Computed values

Bi₂Se₂Te, nanosheet, two layers, turned 180°, Se over Se by PBE+D3(BJ) => calculated smallest direct gap 1.083 eV
SrS₂ (space group I4/mmm) by optB88-vdW => hole mass (harmonic mean over directions) 0.845 m_e
RbAgY₂F₈ (space group P2/m), 1 + 1 superlattice by revTPSS (remark: doubtful: it includes the strain energy of another functional's geometry) => energy of formation -3.32 eV per atom
CaSb₂ (space group Cmcm) by DFT (r2SCAN) => density of states within about 0.4 eV of the Fermi level 0.259 states/eV per atom
BaSrZrSnO6 (space group P4/mmm), 2 + 2 superlattice by MACE-MPA-0+D3(BJ) (machine-learned potential) => bulk modulus 148 GPa
RuNiSi₂ (space group Pmn2₁) by DFT-PBE => energy of formation -0.59 eV per atom
ordered Cd₀.₂₅Mg₀.₇₅Se (space group Cm) by DFT (r2SCAN) => lattice constant a 15.60 Å, lattice constant b 4.248 Å, lattice constant c 7.347 Å, density 3.874 g/cm³, mean distance to the nearest neighbour 2.581 Å, β of the conventional cell 118.1 °
ordered AlAs₀.₅P₀.₅ (space group Pmmm), 3 + 3 superlattice by DFT-PBE => mean distance from As to its 6 nearest neighbours 2.641 Å
PtRuNi2Ge4 (space group Pm) by DFT-PBE => density of states within about 0.4 eV of the Fermi level 0.442 states/eV per atom
V₂GaP (space group P6₃/mmc) by PET-MAD-S 1.6 (machine-learned potential) => shear modulus (Hill average) 78.77 GPa, Young's modulus (Hill average) 198.4 GPa, elastic constant C11 222.2 GPa, elastic constant C12 91.66 GPa, elastic constant C13 109.6 GPa, elastic constant C33 175.8 GPa
Y₂AlGaN₄ (space group P3m1), 1 + 1 superlattice by LAK => calculated band gap 1.96 eV
TiPd₂NiSi₄ (space group Pm) by WC (remark: doubtful: the average over energy may be far from the value at the Fermi level itself, and can even change the other way) => density of states within about 0.4 eV of the Fermi level 0.516 states/eV per atom
CsLuS₂ (space group R3̄m) by DFT (r2SCAN) => hole mass (harmonic mean over directions) 0.548 m_e
CdZnS2 (space group P3m1) by DFT-PBEsol => volume 21.8 Å³ per atom
SnGe₃Se₂S₂ (space group Pm), 1 + 1 superlattice by DFT-PBEsol => volume 22.2 Å³ per atom
Pt (space group Fm-3m) by DFT (r2SCAN) => density of states within about 0.4 eV of the Fermi level 1.463 states/eV per atom, Drude plasma energy (mean over directions) 8.807 eV, resistivity times mean free path, ρλ (mean over directions) 3.614 10⁻¹⁶ Ω m² [lab value: plasma energy = 5.15 eV (Drude fit by eye to infrared optical constants)]
AgGaSeS (space group P4̄), 2 + 2 superlattice by HSE06@PBE => calculated band gap 1.66 eV [lab value: AgGaSeS (alloy, I-42d): band gap = 2.33 eV (nanostructure, UV-vis absorption edge extrapolation)]
GaSe, sheet, two layers, turned 180°, Se over Ga by DFT (LDA) => electron affinity 4.12 eV
ordered In₀.₅Ga₀.₅Se, nanosheet by r²SCAN+rVV10 (remark: doubtful: it includes the strain energy of another functional's geometry) => energy of formation -0.58 eV per atom
CoRhNi₂Cu₂ (space group P3m1), 1 + 1 superlattice by DFT-PBEsol => energy of formation 0.09 eV per atom
Cu2AlInO4 (space group P3m1), 2 + 2 superlattice by DFT (LDA) (remark: doubtful) => density of states within about 0.4 eV of the Fermi level 0.478 states/eV per atom
In₂GaSb₃ (space group P3m1) by DFT (r2SCAN) => density of states within about 0.4 eV of the Fermi level 0.037 states/eV per atom
MnBi₂Te₄, nanosheet, two layers, parallel, Te over a deeper Te by PBE+rVV10L+U => net moment 0.71 μB per atom
NbCr2RuC2 (space group P4mm) by DFT (LDA) => density of states within about 0.4 eV of the Fermi level 0.769 states/eV per atom, spin polarisation near the Fermi level -6.52 %, largest spin moment on one atom 0.376 μB